First-principles data

PBEsol+DMFT gives MnNi6Ga [P-6m2, hexagonal] a largest long-lived d-shell local moment in the paramagnetic state of 3.404 μ_B and a max. d-shell μ_inst of 3.597 μ_B.
r2SCAN gives the (110) surface of HfZrAg [I4mm] (11.3 Å film) an E_vac − E_F of 3.75 eV.
r²SCAN+rVV10 predicts that L12 Pt3Sn [Pm-3m, cubic] has a N(E) within ~0.4 eV of E_F of 0.315 states/eV per atom.
BEEF-vdW gives Ta2Nb2CrN5 [I4mm, tetragonal] (remark: not the ground state; doubtful: it includes the strain energy of another functional's geometry) a heat of formation of -0.79 eV atom⁻¹.
HSE06 predicts that Cl substituting for S (site 2 of 5) in a sheet of ZrSn4S10 (1 in 20) (remark: doubtful: it includes the strain energy of another functional's geometry) has a ΔE_sub of -0.44 eV.
r²SCAN-L predicts that a gold substitutional on silver (next to 3 In and 6 Sr) in SrAgIn [P31m, trigonal] (1-in-9 replacement) has a N(E) within ~0.4 eV of E_F of 0.585 states/eV per atom.
LDA gives the (11-20) surface plane of AlBAs2 [R3m, rhombohedral] (3.7 Å thick film) (remark: doubtful: it includes the strain energy of another functional's geometry) a surface energy of 0.61 J m-2.
r2SCAN predicts that Zr7As4 [P-1] has an a-axis lattice constant of 3.704 Å, a unit-cell parameter b of 8.340 Å and a c-axis lattice parameter of 15.11 Å.
r2SCAN predicts that the (001) surface plane of Ba2In2O5 (barium indate) [C2/m, monoclinic] (5.9 Å thick film) has a theoretical direct band gap of 1.733 eV. In the lab, Ba2In2O5 (Ima2) shows an optical gap of 2.94 eV (at an unstated temperature, by diffuse reflectance spectroscopy, on a polycrystal).
HSE06 gives the (110) surface plane of Cs2LiFeCl6 [Fm-3m, cubic] (7.1 Å thick film) (remark: not the ground state) a theoretical bandgap of 3.28 eV.
r²SCAN+D3(BJ)-ATM predicts that a neutral zinc vacancy defect (5-fold site) in Sr2Zn3Ga5 [P-4m2, tetragonal] (relative to the pure elements, supercell of 30 atoms) has a formation energy E_f of 1.36 eV.
PBEsol predicts that ordered Ga6Te2.5Se0.5S2 [P2/m, monoclinic] has a heat of formation of -0.29 eV atom⁻¹.
TASK gives the (110) surface plane of TaNiAl2 [P4/mmm, tetragonal] (6.0 Å thick film) a N(E) within ~0.2 eV of E_F of 0.585 states/eV per atom.
HSE06 gives the (110) surface of HfAgZn [I4mm] (10.8 Å film) (remark: doubtful: it includes the strain energy of another functional's geometry) a surface energy of 1.40 J m-2.
PBEsol predicts that CoNiCu3Al5 [P4mm] has a cell volume per atom of 12.3 Å3/atom.
PBEsol predicts that a neutral gold interstitial in PtAu2 [I4/mmm, tetragonal] (Pt-rich environment, 27 atoms per supercell) (remark: doubtful) has a formation energy E_f of 6.72 eV.